First-principles data

Hf$_{2}$Si in No. 140, uniaxial strain ∥ [100]: -3% by HSE06 hybrid DFT → theoretical bandgap energy 0.0 eV
CoPd$_{2}$ in No. 12, ferromagnetic by DFT (PBEsol) → lowest optical phonon frequency at Γ (imaginary shown as negative) 73.97 1/cm
Mg$_{2}$Pb$_{3}$Se$_{3}$S$_{2}$ in No. 44, uniaxial strain ∥ [100]: +0.75% by DFT (PBEsol) → m$_{e}$* 0.23 m₀
SiC in No. 164 by DFT (PBEsol) (remark: without LO-TO splitting) → highest phonon wavenumber at q = 0 (without LO–TO splitting) 939 1/cm [observed: SiC (3-layer polytype, F-43m): highest zone-centre phonon = 795 cm⁻¹ (Raman)]
Ca$_{4}$AgPd$_{3}$Zn$_{2}$ in No. 5 by DFT (PBEsol) → V/N 21 Å³ per atom
HfTa4C3N in Cm, +1% uniaxial strain along [100] by PET-OMAD-S (machine-learned potential) → V/N 12 Å³ per atom
CuInSe$_{2}$ in No. 166, (0001)-plane biaxial strain: +3% by r2SCAN meta-GGA → unit cell dimension a 3.986 angstrom, c-axis length 18.27 angstrom, mass density 6.666 g/cm³, nearest-neighbor distance averaged over all atoms 2.728 angstrom, min. In–1NN distance 2.828 angstrom, longest In–neighbour distance in the first coordination sphere 2.828 angstrom [observed: unstrained CuInSe2 (chalcopyrite, I-42d): density = 5.77 g/cm³]
CaGaAlSe$_{2}$TeS in No. 1 by GW (G0W0@r2SCAN) → theoretical lowest direct bandgap 3.505 eV
V$_{3}$Re$_{2}$Al in No. 123, at the lattice parameters of V$_{3}$Ta$_{2}$Al by r2SCAN+rVV10 → density of states within about 0.2 eV of the Fermi energy 0.630 states/eV per atom, spin polarisation of the electronic states near the Fermi level 58.77 %, maximum site-projected spin moment 1.096 μB
HfZrS3Te in P3m1 by rev-vdW-DF2 → V/N 24 Å³ per atom
CaSc$_{2}$FeO$_{6}$ in No. 148 by r2SCAN meta-GGA → enthalpy of formation -2.9 eV atom⁻¹
ordered AlP$_{0.25}$As$_{0.25}$Sb$_{0.5}$ in No. 8, uniaxial strain ∥ [001]: +1.5% by r2SCAN meta-GGA (remark: doubtful) → m$_{e}$* 0.34 m₀
CuCo2CrO4 in C2/m, +2.4% biaxial strain in the (001) plane by DFT (PBEsol) → net spin moment 0.5 μB per atom
Mg2HfAu2Ga2 in R-3m by DFT (PBEsol) → enthalpy of formation -0.5 eV atom⁻¹
C$_{3}$H$_{12}$AlN in No. 160 by optB88-vdW → V/N 9 Å³ per atom
ZrSnS$_{2}$Se$_{2}$ in No. 156 by r2SCAN+D3(BJ) → m$_{e}$* 0.45 m₀
LiS in P63/mmc, +4.5% biaxial strain in the (0001) plane by DFT-LDA → m$_{e}$* 0.62 m₀
NiAg$_{4}$Cu$_{3}$ in No. 12, at the lattice parameters of Ag$_{4}$PtCu$_{3}$ by r2SCAN meta-GGA → density of states within about 0.2 eV of the Fermi energy 0.312 states/eV per atom, maximum site-projected spin moment 0.000 μB
Al$_{3}$Mo$_{13}$ in No. 38 by HSE06 hybrid DFT → V/N 15 Å³ per atom
Cs$_{2}$Au$_{2}$HfSe$_{4}$ in No. 21, at the lattice parameters of Cs$_{2}$Ag$_{2}$HfSe$_{4}$ by DD-RSH-CAM → theoretical bandgap energy 2.3 eV
Na2SrMnP2O8 in P-3m1, on the lattice of Na2BaMnP2O8 by DFT (PBEsol) → m$_{e}$* 1.10 m₀
LuGaB2O6 in R-3, -1.5% biaxial strain in the (0001) plane by SevenNet-0 (machine-learned potential) → V/N 10 Å³ per atom
ordered Mg$_{0.4}$Zn$_{0.6}$S$_{0.4}$Te$_{0.6}$ in No. 160, uniaxial strain ∥ [1$\bar{1}$00]: -2% by DFT (PBEsol) → theoretical lowest direct bandgap 0.525 eV
V$_{3}$Mo$_{2}$Cr$_{4}$ in No. 164, 5 GPa by r2SCAN meta-GGA → ΔV/V -1.885 %